Calculated properties

With DFT (LDA), we obtain for cubic AgAlScZn (F-43m, #216) (in the ScCuZnAl lattice) a density of electronic states g(E) within roughly 0.2 eV on either side of the Fermi level of 0.276 states/eV per atom and a mean Fermi velocity ⟨vF⟩ of 8.192 10⁵ m/s.

Calculations on tetragonal Br4Cu2Zn (P-42m, #111) with AM05 yield a bulk modulus of 25 GPa.

Calculations on tetragonal MnO6SnSr2 (I4/m, #87) (-2.4% equibiaxial strain in (001)) with DFT-r2SCAN yield a cell volume per atom of 11.7 Å^3/atom.

With DFT-PBEsol, we obtain for cubic Co2Mn (Fd-3m, #227) a cell volume per atom of 11.6 Å^3/atom.

In the lab, In2O3 (cubic, Ia-3) shows a band gap of 2.8 eV. With LC-ωPBE+SOC, we obtain for In2O3 (P63/mmc) a calculated Eg^dir of 8.159 eV.

Calculations on trigonal LaY (P-3m1, #164) with DFT-PBEsol (remark: without LO-TO splitting) yield a highest phonon wavenumber at q = 0 (without LO–TO splitting) of 127 cm-1.

Calculations on Ti3N2O3 (Cmcm) with DFT-HSE06 yield a calculated Eg of 2.73 eV.

Measurements on AuNSr2 (Cmcm) find a volume of 23.61 Å³/atom (diffraction). Calculations on rhombohedral AuNSr2 (R-3m, #166) with DFT-r2SCAN yield a cell volume per atom of 24.3 Å^3/atom.